## altaite (lead monotelluride)
r2SCAN results
polycrystalline longitudinal sound velocity: 3.104 km s⁻¹
transverse wave speed cT in a polycrystalline solid: 1.814 km s⁻¹
Debye temperature from elastic constants: 183.3 K
measured: longitudinal speed of sound = 2910 m/s, or 2.91 km/s (rock-salt, ultrasonic), transverse speed of sound = 1610 m/s, or 1.61 km/s (300 K, ultrasonic pulse-echo), Debye temperature = 176.7 K (rock salt, 0 K, from elastic constants, ultrasonic wave velocity)